First-principles data

Cu3O2 [#65] by r²SCAN+U -> atomic volume 15.6 Å³ per atom
Ba2Sr4PbFe4O10Br6 [#115] by r²SCAN+U -> atomic volume 20.1 Å³ per atom
HgZn2Te3 [#36] by DFT-HSE06 -> atomic volume 30.9 Å³ per atom
TaVO5 [P21/c] by r²SCAN+U+rVV10 -> atomic volume 15.8 Å³ per atom; vs measured: TaVO5 (Pnma): volume 16.19 Å³/atom (diffraction)
Ti4VMo3C8 [#166] by DFT-PBEsol -> atomic volume 9.8 Å³ per atom
In3SnO6 [#206] by DFT-r2SCAN -> atomic volume 13.4 Å³ per atom
cubic BaSnO3 [Pm-3m] by DFT-HSE06 -> atomic volume 14.0 Å³ per atom; vs measured: volume 13.87 Å³/atom (diffraction)
MgBe2Al2N4 [#164] by DFT-HSE06 -> atomic volume 8.8 Å³ per atom
CuNb2AsS2 [#164] by DFT-r2SCAN -> atomic volume 18.0 Å³ per atom
Y2Mg3Ru [P4/mmm] by DFT-r2SCAN -> atomic volume 23.7 Å³ per atom
Mg4NiO5 [#194] by r²SCAN+U -> atomic volume 9.3 Å³ per atom
Ni4MoO5 [I4/m] by r²SCAN+U -> atomic volume 9.8 Å³ per atom
V2GaN [P63/mmc] by DFT-r2SCAN -> atomic volume 11.8 Å³ per atom
NiRh3Si8 [#221] by DFT-r2SCAN -> atomic volume 14.5 Å³ per atom
TaNb2Ga2 [#127] by r²SCAN+rVV10 -> atomic volume 16.5 Å³ per atom
SrRh2Si2 [#139] by DFT-r2SCAN -> atomic volume 18.0 Å³ per atom
TiWO4 [#14] by r²SCAN+rVV10 -> atomic volume 10.8 Å³ per atom
MoNiP2 [#194] by DFT-r2SCAN -> atomic volume 13.4 Å³ per atom
CaHf5TiTaCo7Sb7As [#160] by DFT-r2SCAN -> atomic volume 18.7 Å³ per atom
Ca5Tm10H4O10F16 [#164] by DFT-r2SCAN -> atomic volume 12.6 Å³ per atom
CsPrZnS3 [#63] by r²SCAN+rVV10 -> atomic volume 28.7 Å³ per atom
Ga2SiTe [#122] by HSE06+D3 -> atomic volume 24.9 Å³ per atom
Sr3LaO4 [#139] by DFT-r2SCAN -> atomic volume 17.1 Å³ per atom
SrMgZnN2 [P3] by DFT-r2SCAN -> atomic volume 13.8 Å³ per atom
CsGaSCl2 [Pnma] by DFT-HSE06 -> atomic volume 34.2 Å³ per atom
Rb3TlZn6O8 [P21] by DFT-r2SCAN -> atomic volume 15.6 Å³ per atom
Zr2C [#136] by DFT-r2SCAN -> atomic volume 17.2 Å³ per atom
Li2Hg [#180] by DFT-r2SCAN -> atomic volume 17.4 Å³ per atom
CaY2S3 [P63/mmc] by DFT-r2SCAN -> atomic volume 21.8 Å³ per atom
ZrNi2Be3 [#191] by r²SCAN+rVV10 -> atomic volume 11.1 Å³ per atom
Ta2V4O9 [#165] by r²SCAN+U -> atomic volume 11.1 Å³ per atom
Li3Hf5Co3Ni2Ge5 [#5] by r²SCAN+rVV10 -> atomic volume 14.2 Å³ per atom